Formula	Symmetry	Theory	Remark	Result	experiment
rhombohedral RbSr$_{2}$O$_{6}$At	R$\bar{3}$, no. 148	EV93	-	average high-frequency dielectric constant 3.287; orientationally averaged refractive index in the long-wavelength limit 1.813; Δn (n$_{e}$ − n$_{o}$) 0.044	-
trigonal Hg$_{3}$Al$_{3}$S$_{3}$I$_{2}$Br	P31m, no. 157	PBEsol	doubtful	average high-frequency dielectric constant 6.042; orientationally averaged refractive index in the long-wavelength limit 2.458	-
Ba3LaY3O9	R3	r2SCAN	-	average high-frequency dielectric constant 3.912; orientationally averaged refractive index in the long-wavelength limit 1.978; Δn (n$_{e}$ − n$_{o}$) 0.016	-
half-Heusler HfIrSb	F$\bar{4}$3m, no. 216	PBEsol	doubtful	average high-frequency dielectric constant 15.78; orientationally averaged refractive index in the long-wavelength limit 3.973	-
HgPb2I4	C2/m	SOGGA11	-	average high-frequency dielectric constant 4.176; orientationally averaged refractive index in the long-wavelength limit 2.043	-
triclinic ordered Mg$_{0.6}$Zn$_{0.4}$S$_{0.8}$Te$_{0.2}$	P1, no. 1	r2SCAN	-	average high-frequency dielectric constant 4.758; orientationally averaged refractive index in the long-wavelength limit 2.181	-
monoclinic ordered In$_{0.25}$Ga$_{0.5}$Al$_{0.25}$As	Cm, no. 8	r2SCAN	doubtful	average high-frequency dielectric constant 10.84; orientationally averaged refractive index in the long-wavelength limit 3.292	-
tetragonal ordered CdS$_{0.25}$Se$_{0.75}$	I$\bar{4}$2m, no. 121	PBEsol	doubtful	average high-frequency dielectric constant 7.728; orientationally averaged refractive index in the long-wavelength limit 2.780	CdS0.25Se0.75 (alloy, P63mc): refractive index 2.38 (film, transmission)
BeCd3S2Se2	R3m	SG4	doubtful	average high-frequency dielectric constant 6.776; orientationally averaged refractive index in the long-wavelength limit 2.603	-
rhombohedral Cd$_{5}$MgSSe$_{5}$	R3, no. 146	PBEsol	doubtful	average high-frequency dielectric constant 6.768; orientationally averaged refractive index in the long-wavelength limit 2.602	-
monoclinic BaAgIBr$_{2}$	C2/m, no. 12	r2SCAN+D4	-	average high-frequency dielectric constant 3.704; orientationally averaged refractive index in the long-wavelength limit 1.925	-
La3Tl3S3TeSe2	Cm	r2SCAN	-	average high-frequency dielectric constant 6.835; orientationally averaged refractive index in the long-wavelength limit 2.614	-